Simulation summary

With hybrid DFT (HSE06), we obtain for Al2 Ca1 S2 Se2 (Ama2) a calculated energy band gap of 4.0 eV. With hybrid DFT (HSE06), we obtain for Ag1 Ca1 O4 P1 (Cmcm) a calculated energy band gap of 3.8 eV. With DFT (r2SCAN), we obtain for Ac1 Nb4 O6 (P4/mmm) a calculated energy band gap of 0.0 eV. Calculations on Cl6 Li1 Rb2 Sb1 (Fm-3m) with hybrid DFT (HSE06) yield a calculated energy band gap of 3.7 eV. Calculations on B6O (R-3m) with hybrid DFT (HSE06) yield a calculated energy band gap of 2.8 eV. With hybrid DFT (HSE06), we obtain for double perovskite Ba2NiMoO6 a calculated energy band gap of 3.6 eV. Calculations on CuNbO3F (P-1) with DFT (r2SCAN) yield a calculated energy band gap of 1.8 eV. Calculations on As1 Cs4 H1 (C2/c) with DD-r²SCANH with spin-orbit coupling yield a calculated energy band gap of 1.2 eV. Calculations on tetragonal LaBiOS2 with r²SCAN+rVV10 yield a calculated energy band gap of 1.0 eV. In the lab, it shows a band gap of 1.0 eV (tetragonal layered, CeOBiS2 type, powder, diffuse reflectance). With HSE06+D3, we obtain for Ga1 In1 S2 Te1 (Cmc21) a calculated energy band gap of 1.9 eV. With r²SCAN+U, we obtain for manganese fluorosilicate (MnSiF6) (R-3) a calculated energy band gap of 5.8 eV. Calculations on scheelite-type LiBiF4 with hybrid DFT (HSE06) yield a calculated energy band gap of 6.3 eV. With hybrid DFT (HSE06), we obtain for SrZn2N2 (P-3m1) a calculated energy band gap of 1.6 eV. As measured, it has a band gap of 1.6 eV (powder). Calculations on ordered Sr0.5Ca0.5O2 (P4/mmm) with hybrid DFT (HSE06) yield a calculated energy band gap of 4.8 eV. Calculations on PbSb2O6-type strontium metaantimonate with an optimally tuned hybrid with spin-orbit coupling yield a calculated energy band gap of 5.9 eV. Experimentally, it has a band gap of 5.0 eV (powder, optical). Calculations on Ca3 P1 Sb1 (Pm-3m) with hybrid DFT (HSE06) yield a calculated energy band gap of 1.2 eV. Calculations on H4 Li2 Mg1 (P4122) with hybrid DFT (HSE06) yield a calculated energy band gap of 4.6 eV. Calculations on CaV5O7 (Cmcm) with hybrid DFT (HSE06) yield a calculated energy band gap of 1.3 eV. With hybrid DFT (HSE06), we obtain for lithium strontium orthosilicate (Li2SrSiO4) (P3121) a calculated energy band gap of 6.5 eV. Calculations on Zn3Ga2Te6 (C2) with hybrid DFT (HSE06) yield a calculated energy band gap of 1.5 eV. As measured, Zn3Ga2Te6 (alloy, F-43m) has a band gap of 1.53 eV (300 K, handbook value). Calculations on Ag2 Al1 B1 O4 (I-4) with hybrid DFT (HSE06) yield a calculated energy band gap of 2.5 eV. Calculations on Fe1 Li3 O7 Si2 (P21) with hybrid DFT (HSE06) yield a calculated energy band gap of 3.6 eV. Calculations on Ag1 Mg1 Zr2 (P4/mmm) with DFT (r2SCAN) yield a calculated energy band gap of 0.0 eV. With r²SCAN+U+rVV10, we obtain for inverse trirutile Cr2WO6 a calculated energy band gap of 1.8 eV. Calculations on chalcopyrite CdGeAs2 (I-42d) with hybrid DFT (HSE06) yield a calculated energy band gap of 0.5 eV. In experiments on it, the band gap is 0.53 eV (0 K). With G0W0 with spin-orbit coupling, we obtain for silver dichromate (Ag2Cr2O7) (P-1) a calculated energy band gap of 2.4 eV. Calculations on B2 Co1 Fe4 Si1 (I4/mcm) with DFT (r2SCAN) yield a calculated energy band gap of 0.0 eV. Calculations on Cd1 Ge1 Li2 S4 (I-4) with DFT (r2SCAN) yield a calculated energy band gap of 3.1 eV. Experiment gives Cd1 Ge1 Li2 S4 (Pmn21) a band gap of 3.15 eV. With DFT (r2SCAN), we obtain for Cu1 Ni1 Se2 (P-1) a calculated energy band gap of 0.0 eV. Calculations on Ni1 Rh1 Sr2 (R3m) with DFT (r2SCAN) yield a calculated energy band gap of 0.0 eV. Calculations on I6 Rb2 Si1 (Fm-3m) with hybrid DFT (HSE06) yield a calculated energy band gap of 0.7 eV. Calculations on Ga2Zr5N3 (R-3m) with DFT (r2SCAN) yield a calculated energy band gap of 0.0 eV.